Computed values

Ge3Ga2S6 (space group R3m); rev-vdW-DF2; mean atomic volume 20.2 Å³/atom
monoclinic C$_{4}$MoNbTa$_{2}$ (space group C2/m), (100)-plane biaxial strain: -1.5%; PBEsol; mean atomic volume 10.6 Å³/atom
cubic In$_{2}$O (indium(I) oxide) (space group Pn$\bar{3}$m); PBE+D3(BJ); mean atomic volume 22.2 Å³/atom
Si3GeO8 (space group C2); PET-OMat-S+D3(BJ) (machine-learned potential); mean atomic volume 14.0 Å³/atom
tetragonal InN$_{6}$Sc$_{5}$ (space group P4/mmm); PET-MAD-S 1.6 (machine-learned potential); mean atomic volume 11.5 Å³/atom
monoclinic ordered GeS$_{0.5}$Te$_{0.5}$ (space group Cm), (001)-plane biaxial strain: -1%; PBE; mean atomic volume 24.8 Å³/atom
Al2AsSb (space group P3m1); LDA+SOC; mean atomic volume 25.3 Å³/atom
monoclinic AsB$_{6}$N$_{3}$P$_{2}$ (space group Cm); MACE-MPA-0 (machine-learned potential); mean atomic volume 9.2 Å³/atom
tetragonal SiSe$_{2}$ (silicon diselenide) (space group I$\bar{4}$2d); PET-OMat-S+D3(BJ) (machine-learned potential); mean atomic volume 25.2 Å³/atom [experiment: SiSe2 (Ibam): volume 28.28 Å³/atom (diffraction)]
L12 LaPb$_{3}$; PBE; mean atomic volume 30.8 Å³/atom [experiment: volume 29.52 Å³/atom (diffraction)]
Rb2KMn2O4 (space group Cmcm); PBE+U; mean atomic volume 20.1 Å³/atom
monoclinic O$_{4}$SnZn$_{3}$ (space group Cm); PBE; mean atomic volume 13.9 Å³/atom
orthorhombic HfMoO$_{4}$ (space group Cmmm), at 8 gigapascals; PBEsol; mean atomic volume 11.5 Å³/atom
Au5Cu3Sn8 (space group P2/m), -1% uniaxial strain along [001]; vdW-DF2; mean atomic volume 26.1 Å³/atom
trigonal C$_{3}$Ge$_{2}$Si$_{5}$ (space group P3m1); PBEsol; mean atomic volume 13.5 Å³/atom
monoclinic Hf$_{2}$N$_{3}$Ta (space group Cm); PBEsol; mean atomic volume 11.3 Å³/atom
monoclinic ordered Cs$_{0.25}$Li$_{0.75}$FeF$_{3}$ (space group Pm); PBE+U; mean atomic volume 12.8 Å³/atom
Ge (space group Ia-3); vdW-DF; mean atomic volume 24.4 Å³/atom [experiment: Ge (Fd-3m): volume 22.64 Å³/atom (298 K, diffraction)]
TaNbO5 (space group P21/m), -3% biaxial strain in the (001) plane; PBEsol; mean atomic volume 13.3 Å³/atom
tetragonal N$_{3}$Sc$_{2}$Y (space group I4/mmm), (110)-plane biaxial strain: -2.25%; AM05; mean atomic volume 11.9 Å³/atom
cubic double perovskite O$_{6}$Pb$_{2}$ScTa; PBE; mean atomic volume 13.8 Å³/atom
orthorhombic AuCuLa$_{2}$Se$_{4}$ (space group Pma2), (001)-plane biaxial strain: -2.4%; MACE-MPA-0 (machine-learned potential); mean atomic volume 24.6 Å³/atom
monoclinic ordered Ta$_{0.2}$Nb$_{0.8}$P (space group C2/m); r²SCAN; mean atomic volume 16.3 Å³/atom
zinc-blende GaAs (space group F-43m); PBE+D3(BJ); mean atomic volume 22.9 Å³/atom [experiment: volume 22.59 Å³/atom (diffraction)]
rhombohedral AlIn$_{5}$N$_{6}$ (space group R3); PET-OMAD-S (machine-learned potential); mean atomic volume 14.5 Å³/atom
rhombohedral BiFe$_{2}$LaO$_{6}$ (space group R3), (0001)-plane biaxial strain: +1%; PBE; mean atomic volume 12.7 Å³/atom
GaAl3N4 (space group Pm), +1.2% uniaxial strain along [100]; PET-OMAD-S (machine-learned potential); mean atomic volume 10.8 Å³/atom
trigonal Sr$_{3}$MgNb$_{2}$O$_{9}$ (strontium magnesium niobate) (space group P$\bar{3}$m1), +1% axial strain in the [11$\bar{2}$0] direction; PBE; mean atomic volume 13.2 Å³/atom
Ga3PAsSb (space group Cm); PBE; mean atomic volume 25.0 Å³/atom
tetragonal ordered Sn$_{0.25}$Si$_{0.25}$Ge$_{0.5}$ (space group P$\bar{4}$m2); PBE; mean atomic volume 25.8 Å³/atom
monoclinic GeSi$_{3}$Sn$_{3}$ (space group Cm); PBEsol; mean atomic volume 26.0 Å³/atom
B2 RuAl (space group Pm-3m), -1.5% biaxial strain in the (111) plane; PET-MAD-S 1.6 (machine-learned potential); mean atomic volume 13.0 Å³/atom [experiment: unstrained RuAl (Pm-3m): volume 13.39 Å³/atom (diffraction)]